{"formula": "BeZnTe2", "sg": "P3m1", "xc": "DFT-PBEsol", "C13 [GPa]": 27.67, "C33 [GPa]": 122.1, "C44 [GPa]": 24.91, "Poisson's ratio (Hill)": 0.270, "longitudinal wave speed cL in a polycrystal [km/s]": 4.170, "aggregate shear-wave velocity VS [km/s]": 2.342}
{"formula": "sodium bismuth titanate", "sg": "No. 99", "xc": "DFT (LDA)", "remark": "doubtful: it relaxed to a cell whose proportions differ from the given one's by over 8%", "theoretical band gap [eV]": 2.3, "measured": "Na0.5Bi0.5TiO3 (alloy, R3c): optical gap = 3.03 eV (ceramic, direct-gap Tauc extrapolation, UV-visible Tauc plot)"}
{"formula": "ZrMoN2", "sg": "No. 149", "xc": "PET-OMat-S (machine-learned potential)", "mean atomic volume [Å³ per atom]": 11}
{"formula": "LaRuZnB2", "sg": "No. 119", "xc": "HSE12s", "C33 [GPa]": 171.3, "C44 [GPa]": 56.20, "Poisson's ratio (Hill)": 0.252, "longitudinal wave speed cL in a polycrystal [km/s]": 5.230, "aggregate shear-wave velocity VS [km/s]": 3.011, "Debye temperature derived from elastic moduli [K]": 403.8}
{"formula": "CuAl7", "sg": "No. 47", "xc": "DFT-PBEsol", "resistivity ρ at 300 K [μΩ cm]": 4}
{"formula": "α-Bi2SeO5", "sg": "Aem2", "xc": "r²SCAN+D3(BJ)", "first-shell O bond distance (max.) [angstrom]": 2.441}
{"formula": "LaAlSn2", "sg": "No. 164", "xc": "DFT-HSE06", "theoretical band gap [eV]": 0.0}
{"formula": "V5Pd", "sg": "Cmmm", "case": "-1.5% uniaxial strain along [001]", "xc": "r²SCAN+rVV10", "density of states N(E) averaged over approximately EF ± 0.2 eV [states/eV per atom]": 0.831, "ΔE vs. the undeformed cell [meV/atom]": 2.071, "σ (uniaxial, tension positive) [GPa]": -3.382}
{"formula": "hafnium monosulfide", "sg": "No. 109", "xc": "vdW-DF3-opt1", "remark": "without LO-TO splitting", "top zone-centre optical mode [1/cm]": 358}
{"formula": "D03 Fe3Ga", "sg": "Fm-3m", "case": "+6.75% shear strain between [001] and [110]", "xc": "DFT-HSE06", "remark": "doubtful: the cells may be in different spin or electronic states, so their differences needn't come from the stated change", "spin polarisation in the vicinity of the Fermi level [%]": -27.01, "largest on-site spin moment [μ_B]": 3.058, "ΔE vs. the undeformed cell [meV/atom]": 4.442, "σ_shear [GPa]": 3.639, "measured": "unstrained Fe3Ga (Fm-3m): ordered moment = 1.7 μB (for Fe)"}
{"formula": "LuSc3Zn2In2", "sg": "No. 107", "xc": "DFT-PBEsol", "mean atomic volume [Å³ per atom]": 20}
{"formula": "aluminum arsenate", "sg": "No. 82", "xc": "MACE-MPA-0 (machine-learned potential)", "compression modulus [GPa]": 22, "measured": "AlAsO4 (low-quartz type, P3121): bulk modulus = 36 GPa (single crystal, single-crystal X-ray diffraction in diamond-anvil cell)"}
{"formula": "ordered ZnSe0.75Te0.25", "sg": "No. 25", "case": "+3.6% shear deformation between [100] and [001]", "xc": "SOGGA11-X", "theoretical band gap [eV]": 3.9}
{"formula": "Au10InSn", "sg": "No. 12", "xc": "DFT-PBEsol", "ΔHf [eV per atom]": -0.1}
{"formula": "CrFe2Ir9", "sg": "No. 164", "xc": "DFT-r2SCAN", "mean atomic volume [Å³ per atom]": 14}
{"formula": "mercury selenide", "sg": "No. 154", "case": "uniaxial strain ε = -0.75% along [1-100]", "xc": "DFT-HSE06", "remark": "without LO-TO splitting", "top zone-centre optical mode [1/cm]": 238, "measured": "unstrained HgSe (F-43m): highest zone-centre phonon = 133 cm⁻¹ (90 K, Raman scattering)"}